DFT results

| Crystal | Symmetry | Case | Theory | Mean atomic volume [A^3/atom] | measured |
|---|---|---|---|---|---|
| wurtzite CdSe | - | - | GGA-PBEsol | 28.1 | volume = 28.05 Å³/atom (diffraction) |
| trigonal Sn3C2Ge | P3m1 | - | GGA-PBE | 20.3 | - |
| monoclinic Cr2F5 | C2/c | - | PET-OMat-S (machine-learned potential) | 13.7 | volume = 12.87 Å³/atom (diffraction) |
| Pb4SSe2Te | Cm | - | GFN1-xTB (tight binding) | 26.2 | - |
| rocksalt ZrO | - | - | PET-OMat-S (machine-learned potential) | 12.2 | volume = 12.33 Å³/atom (diffraction) |
| delafossite CuRhO2 | R-3m | - | SevenNet-0 (machine-learned potential) | 12.2 | volume = 11.71 Å³/atom (diffraction) |
| tetragonal NbP | I41md | - | r2SCAN meta-GGA | 15.9 | - |
| BaGa2As2 | P21/c | -1.2% biaxial strain in the (001) plane | GGA-PBE | 26.5 | unstrained BaGa2As2 (P21/c): volume = 25.62 Å³/atom (200 K, diffraction) |
| hexagonal ZrCo6Ge6 | P6/mmm | - | DFT-LDA | 12.4 | volume = 13.32 Å³/atom (diffraction) |
| bcc Ag | - | - | GFN1-xTB (tight binding) | 19.0 | Ag (Fm-3m): volume = 17.06 Å³/atom (diffraction) |
| pyrite-type PdSe2 | - | - | GGA-PBEsol | 19.4 | PdSe2 (Pbca): volume = 21.20 Å³/atom (diffraction) |
| rhombohedral La4Mn3O12 | R-3 | - | PBE+U | 12.0 | - |